| Crystal | Symmetry | System | Method | Remark | Electron affinity (EA) [eV] | measured |
|---|---|---|---|---|---|---|
| GaN | - | (10-10) face, 13.8 Å film | HSE06@PBE | - | 3.67 | electron affinity = 4.06 eV ((10-10) face, scanning tunnelling spectroscopy in vacuum) |
| Al2CTe | #160 | (11-20) face, 5.4 Å film | WC | - | 4.16 | - |
| WSe2 | - | atomically thin sheet | PBE | - | 3.40 | - |
| HfSSe | #156 | atomically thin sheet, 2 layers | LDA | doubtful | 5.59 | - |
| wurtzite AlP | #186 | (10-10) face, 6.7 Å film | HSE06@PBE | - | 3.65 | - |
| In2SeS | #6 | atomically thin sheet, 2 layers | r²SCAN+D3(BJ) | - | 4.43 | - |
| Sn2STe | #8 | (0 1 0) face, 8.5 Å film | r²SCAN | - | 3.79 | - |
| SnGeSi | C2/m | (110) surface, 7.9 Å film, hydrogen-capped | PW91 | - | 3.33 | - |